Calculated properties

With r2SCAN, we obtain for AgNbS3 (Cmcm) a volume per atom of 18.7 Å³/atom.
With r2SCAN, we obtain for huntite-type NdAl3(BO3)4 a volume per atom of 9.2 Å³/atom.
Calculations on Na3WO4Cl (P4/nmm) with r2SCAN yield a volume per atom of 16.4 Å³/atom. When Na3WO4Cl (P4/nmm) is measured, the volume is 16.83 Å³/atom (293 K, diffraction).
With r2SCAN, we obtain for AgMg(SO4)2 (P21/c) a volume per atom of 12.5 Å³/atom.
With r2SCAN, we obtain for BiAsO4 (P2_1/c) a volume per atom of 13.5 Å³/atom. In experiments on BiAsO4 (P21/c), the volume is 13.35 Å³/atom (diffraction).
Calculations on Li2FeBr4 (Cmmm) with r2SCAN+U yield a volume per atom of 23.4 Å³/atom.
Calculations on Ge(SO4)2 (C2/c) with r2SCAN+rVV10 yield a volume per atom of 12.8 Å³/atom.
Calculations on TiAsTe (Immm) with r2SCAN yield a volume per atom of 20.3 Å³/atom. Measurements on it find a volume of 20.00 Å³/atom (153 K, diffraction).
Calculations on BaYbSi4N7 (P63mc) with r2SCAN yield a volume per atom of 11.9 Å³/atom.
Calculations on Cs5Au3H (I4/mcm) with r2SCAN yield a volume per atom of 41.7 Å³/atom.
Calculations on Na3In(PO4)2 (C2/m) with r2SCAN yield a volume per atom of 11.8 Å³/atom. As measured, Na3In(PO4)2 (P21/m) has a volume of 11.85 Å³/atom (diffraction).
With r2SCAN+U, we obtain for dittmarite-type KNiPO4·H2O a volume per atom of 10.8 Å³/atom.
Calculations on beta-K2Hg3Ge2S8 with r2SCAN+rVV10 yield a volume per atom of 25.6 Å³/atom. When it is measured, the volume is 25.76 Å³/atom (293 K, diffraction).
Calculations on Zr2S (Pnnm) with r2SCAN yield a volume per atom of 18.7 Å³/atom.
With r2SCAN+rVV10, we obtain for ordered BaSe0.5S0.5 (R-3m) a volume per atom of 34.3 Å³/atom.
Calculations on InGaTe3 (Cc) with r2SCAN+rVV10 yield a volume per atom of 33.5 Å³/atom.
With r2SCAN+rVV10, we obtain for BaBAsS4 (Pnma) a volume per atom of 24.6 Å³/atom.
With r2SCAN, we obtain for Ba3MgRhO6 (R-3c) a volume per atom of 15.3 Å³/atom.
Calculations on grattarolaite (Fe3O3(PO4)) (R3m) with r2SCAN+U yield a volume per atom of 11.6 Å³/atom. When it is measured, the volume is 11.54 Å³/atom (diffraction).
Calculations on BaZnOS (Cmcm) with r2SCAN yield a volume per atom of 19.5 Å³/atom. In the lab, it shows a volume of 19.47 Å³/atom (240 K, diffraction).
Calculations on Cs4CaNi3F12 (R-3m) with r2SCAN+U yield a volume per atom of 16.8 Å³/atom.
Calculations on In2MoO6 (P4_2/mnm) with r2SCAN yield a volume per atom of 12.3 Å³/atom.
With r2SCAN, we obtain for zircon-type NdVO4 a volume per atom of 14.5 Å³/atom. In experiments on it, the volume is 14.39 Å³/atom (diffraction).
With r2SCAN, we obtain for CaCo2Si2 (I4/mmm) a volume per atom of 14.8 Å³/atom.
With r2SCAN, we obtain for BaGeF6 (R-3m) a volume per atom of 13.8 Å³/atom. Experiment gives it a volume of 13.63 Å³/atom (diffraction).
With r2SCAN+U, we obtain for Pb2MnWO6 (Fm-3m) a volume per atom of 13.3 Å³/atom.
Calculations on åkermanite-type Sr2CoSi2O7 with r2SCAN+U yield a volume per atom of 13.9 Å³/atom.
With r2SCAN+U, we obtain for Na3Fe(CO3)(PO4) (P21/m) a volume per atom of 11.6 Å³/atom. As measured, it has a volume of 11.75 Å³/atom (300 K, diffraction).
Calculations on melilite-type Ca2ZnSi2O7 with r2SCAN yield a volume per atom of 12.7 Å³/atom. As measured, it has a volume of 12.80 Å³/atom (diffraction).
Calculations on GeSiS3 (P21/c) with r2SCAN+rVV10 yield a volume per atom of 23.2 Å³/atom.
With r2SCAN, we obtain for Ca2SnO4 (Imma) a volume per atom of 14.6 Å³/atom. As measured, Ca2SnO4 (Pbam) has a volume of 13.02 Å³/atom (diffraction).
Calculations on AgScHfS4 (Imma) with r2SCAN yield a volume per atom of 21.9 Å³/atom.